{"formula": "potassium titanium fluoride (KTi2F6)", "sg": "P-1", "xc": "r2SCAN+U", "remark": "the magnetic order is undecided", "total magnetic moment per atom [μB per atom]": 0.33}
{"formula": "PoI2", "sg": "C2/m", "xc": "r2SCAN+rVV10", "total magnetic moment per atom [μB per atom]": 0.00}
{"formula": "cesium tantalum niobium telluride (Cs2TaNbTe6)", "sg": "Fm-3m", "xc": "r2SCAN", "total magnetic moment per atom [μB per atom]": 0.00}
{"formula": "iron platinum bromide (Fe2PtBr8)", "sg": "C2/m", "xc": "r2SCAN+U+rVV10", "total magnetic moment per atom [μB per atom]": 0.00}
{"formula": "spinel MgSc2Se4", "sg": "Fd-3m", "xc": "r2SCAN", "total magnetic moment per atom [μB per atom]": 0.00}
{"formula": "AgBS3", "sg": "P21/c", "xc": "r2SCAN", "total magnetic moment per atom [μB per atom]": 0.00}
{"formula": "cesium niobium tungsten selenide (CsNbW2Se6)", "sg": "P-62m", "xc": "r2SCAN+rVV10", "total magnetic moment per atom [μB per atom]": 0.00}
{"formula": "Ga2(BO3)F3", "sg": "P321", "xc": "r2SCAN", "total magnetic moment per atom [μB per atom]": 0.00}
{"formula": "thallium tricyanomethanide (TlC4N3)", "sg": "R-3c", "xc": "r2SCAN+rVV10", "total magnetic moment per atom [μB per atom]": 0.00}
{"formula": "Cs2KInCl6", "sg": "Fm-3m", "xc": "r2SCAN+rVV10", "total magnetic moment per atom [μB per atom]": 0.00}
{"formula": "KAlPoTe", "sg": "I212121", "xc": "HSEsol", "total magnetic moment per atom [μB per atom]": 0.00}
{"formula": "chromium cobalt boride (CrCoB)", "sg": "Fmmm", "xc": "PBE", "total magnetic moment per atom [μB per atom]": 0.31}
{"formula": "TlMn2SbTe", "sg": "P3m1", "xc": "r2SCAN", "total magnetic moment per atom [μB per atom]": 0.00}
{"formula": "Nb3Mn3Ge2Sb", "sg": "P-62m", "xc": "PBE", "total magnetic moment per atom [μB per atom]": 0.22}
{"formula": "nickel rhenium oxide (NiRe2O6)", "sg": "P21/c", "xc": "r2SCAN", "total magnetic moment per atom [μB per atom]": 0.00}
{"formula": "potassium manganese oxide (KMn2O4)", "sg": "C2/m", "xc": "PBE", "total magnetic moment per atom [μB per atom]": 0.05}
{"formula": "N3S3F3", "sg": "R-3", "xc": "r2SCAN+D4", "total magnetic moment per atom [μB per atom]": 0.00}
{"formula": "barium lanthanum copper selenide (Ba2LaCuSe4)", "sg": "Cmc21", "xc": "r2SCAN+rVV10", "total magnetic moment per atom [μB per atom]": 0.00}
{"formula": "strontium manganese tungsten oxide (Sr3Mn3W2O12)", "sg": "C2", "xc": "r2SCAN", "total magnetic moment per atom [μB per atom]": 0.00}
{"formula": "titanium(IV) phosphide (Ti3P4)", "sg": "I-43d", "xc": "r2SCAN", "total magnetic moment per atom [μB per atom]": 0.00}
{"formula": "rubidium copper bromide (RbCu2Br3)", "sg": "Cmcm", "xc": "r2SCAN+rVV10", "total magnetic moment per atom [μB per atom]": 0.00}
{"formula": "K2MgH4", "sg": "I4/mmm", "xc": "r2SCANh", "total magnetic moment per atom [μB per atom]": 0.00}
{"formula": "Rb3IO5", "sg": "Cmcm", "xc": "r2SCAN", "total magnetic moment per atom [μB per atom]": 0.00}
{"formula": "CsCu2Sb", "sg": "I41/amd", "xc": "HSEsol", "total magnetic moment per atom [μB per atom]": 0.00}
{"formula": "LiGa intermetallic", "sg": "P63/mmc", "xc": "r2SCAN", "total magnetic moment per atom [μB per atom]": 0.00}
{"formula": "copper(II) sulfide (CuS)", "sg": "P-3m1", "xc": "r2SCAN+rVV10", "total magnetic moment per atom [μB per atom]": 0.00}
{"formula": "TaBaO2F3", "sg": "P4/nmm", "xc": "r2SCAN+rVV10", "total magnetic moment per atom [μB per atom]": 0.00}
{"formula": "Fe2NiGa", "sg": "P42/mmc", "xc": "PBE", "total magnetic moment per atom [μB per atom]": 1.26, "lab value": "Fe2NiGa (inverse Heusler, Hg2CuTi type, F-43m): saturation moment per atom 1.222 μB (SQUID magnetometry)"}
{"formula": "vanadium molybdenum carbide (VMo2C2)", "sg": "Pnma", "xc": "r2SCAN", "total magnetic moment per atom [μB per atom]": 0.00}
{"formula": "Co2OsSi", "sg": "F-43m", "xc": "r2SCAN", "total magnetic moment per atom [μB per atom]": 0.86}
{"formula": "Mg4PtAu intermetallic", "sg": "I4/mcm", "xc": "PBE", "total magnetic moment per atom [μB per atom]": 0.00}
{"formula": "NaHTe", "sg": "P21/m", "xc": "r2SCAN", "total magnetic moment per atom [μB per atom]": 0.00}